Simulation summary

We ran r2SCAN on PbZrO3 (Pbam) (+3% biaxial strain in the (001) plane) and found that its volume is 15 Å³/atom. In experiments on unstrained PbZrO3 (Pbam), the volume is 14.27 Å³/atom (100 K, diffraction).

We ran HSE03 on MgSnSe₂ (P-6m2) and found that its calculated electronic band gap is 0.0 eV.

We ran rVV10 on methane (CH₄) (I-43m) (at 1 GPa) (remark: doubtful: two programs disagree under rVV10) and found that its minimum optical phonon frequency ω_min at the Γ point (imaginary modes negative) is 197.4 cm⁻¹.

When WFeB₂ (Pnma) is calculated with PET-OMat-S (machine-learned potential), the bulk modulus K is 315 GPa.

When YPd₂Sn₂ (I4/mmm) (on the lattice of YPd2Ge2) is calculated with PBEsol, the density of states within about 0.2 eV of the Fermi energy is 0.440 states/eV per atom.

When ordered MoReS₂.₅Te₁.₅ (P3m1) is calculated with r2SCAN (remark: doubtful: it includes the strain energy of another functional's geometry), the E_form is -0.4 eV/atom.

When hcp indium metal is calculated with M06-SX, the density of states within about 0.2 eV of the Fermi energy is 0.359 states/eV per atom and the mean carrier speed at the Fermi energy is 16.80 10⁵ m/s.

When MgInVCl₆ (P312) is calculated with vdW-DF2, the density of states within about 0.2 eV of the Fermi energy is 0.589 states/eV per atom, the spin polarisation near the Fermi level is 99.80 % and the largest local spin magnetic moment μ_spin is 1.990 μB.

We ran SCAN on Fr2KGaCl6 (Fm-3m) and found that its calculated smallest valence-to-conduction band gap at the same k-point is 3.967 eV.

When ordered Sr₂Ir₂GaSn₀.₅Ge₀.₅ (I4mm) is calculated with PBEsol, the volume is 23 Å³/atom.

We ran r2SCAN on Ni₅Si (C2/m) (on the lattice of Cu5Si) and found that its density of states within about 0.2 eV of the Fermi energy is 0.925 states/eV per atom, its spin polarisation near the Fermi level is -54.08 % and its largest local spin magnetic moment μ_spin is 0.514 μB.

We ran PBEsol on Ag2Zn2AlGaSe6 (P1) (-4.5% uniaxial strain along [010]) and found that its volume is 23 Å³/atom.

When MoPd (Pmma) (+3% biaxial strain in the (100) plane) is calculated with r2SCAN, the largest Pd–ligand distance in the first coordination shell is 2.936 Å and the (100) out-of-plane strain is -1.923 %.

We ran PBEsol on Y₂Mn₃CoPb₄ (P-4m2) (remark: not the ground state) and found that its largest local spin magnetic moment μ_spin is 3.255 μB.

When Co₃CuInBi (P3m1) is calculated with AM05, the density of states within about 0.2 eV of the Fermi energy is 0.847 states/eV per atom, the spin polarisation near the Fermi level is 14.58 % and the largest local spin magnetic moment μ_spin is 0.428 μB.

We ran PET-OMat-S (machine-learned potential) on Cs₂LiVI₆ (P-3m1) and found that its volume is 42 Å³/atom.

When antiperovskite Sc3InN (Pm-3m) (+0.5% uniaxial strain along [001]) is calculated with vdW-DF-cx, the density of states within about 0.2 eV of the Fermi energy is 0.471 states/eV per atom, the elastic strain energy is 0.301 meV/atom and the applied uniaxial stress (σ > 0 for tension) is 1.070 GPa.

We ran PBEsol on YCo3 (R-3m) (+1.6% uniaxial strain along [0001]) and found that its mean ε_trans is -0.522 %.

When VMo₃ (Fm-3m) (at 5 GPa) is calculated with SevenNet-0 (machine-learned potential), the volume is 15 Å³/atom.

We ran mTASK on Lu2Pt2O7 (Fd-3m) and found that its strong-absorption onset (α = 10 μm⁻¹) is 3.507 eV, its 589 nm reflectivity is 19.66 %, its refractive index n (λ = 589 nm) is 2.593, its extinction coefficient at 589 nm is 0.000, its refractive index n (λ = 193 nm) is 1.752 and its extinction coefficient at 193 nm is 1.330.

When ErPS₄ (I4₁/amd) is calculated with HSE06, the magnetic moment per atom is 0.5 μ_B/atom.

When CuAg2N (C2/m) is calculated with r2SCAN, the density is 8.909 g/cc, the mean nearest-neighbour distance is 2.121 Å, the unit-cell parameter a is 5.059 Å, the lattice constant b is 9.157 Å, the unit cell dimension c is 4.754 Å and the conventional unit-cell parameter β is 96.85 °.

We ran PBEsol on ordered Hf₁.₅Ti₀.₅CS (P-3m1) (+2.4% biaxial strain in the (0001) plane, other dimensions held) (remark: doubtful: the average over energy may be far from the value at the Fermi level itself, and can even change the other way) and found that its density of states within about 0.4 eV of the Fermi energy is 0.237 states/eV per atom.

When Pb3Cd2S5 (R3m) is calculated with LAK (remark: doubtful: it includes the strain energy of another functional's geometry), the E_form is -0.8 eV/atom.

When LuNdO₂ (R-3m) is calculated with rMS-RPBEl (remark: doubtful: it includes the strain energy of another functional's geometry), the E_form is -2.7 eV/atom.

When FeIrAs (P-62m) is calculated with rSCAN, the magnetic moment per atom is 1.0 μ_B/atom.

When Ti₃Ge (Pm-3n) is calculated with r2SCAN, the E_form is -0.4 eV/atom.

We ran r2SCAN on In₃B₂As₅ (Imm2) (+3% biaxial strain in the (100) plane) and found that its largest As–ligand distance in the first coordination shell is 2.247 Å and its (100) out-of-plane strain is -1.537 %.

We ran r²SCAN+D3(BJ) on niobium(IV) selenide (NbSe₂) (Fmm2) and found that its volume is 22 Å³/atom. When NbSe2 (P-6m2) is measured, the volume is 22.24 Å³/atom (diffraction).

We ran GW (G0W0 from HSE06) on Cs₂BiSbO₄ (C2) and found that its calculated smallest valence-to-conduction band gap at the same k-point is 4.123 eV.

We ran GFN1-xTB (tight binding) on TiNbV₂N₄ (P4/mmm) (+1% biaxial strain in the (110) plane) and found that its elastic strain energy is 1.175 meV/atom and its mean in-plane stress σ_∥ (positive = tensile) is 2.170 GPa.

When Li₃AcSb₂ (P-3m1) is calculated with HSE06 (remark: doubtful: it includes the strain energy of another functional's geometry), the E_form is -1.0 eV/atom.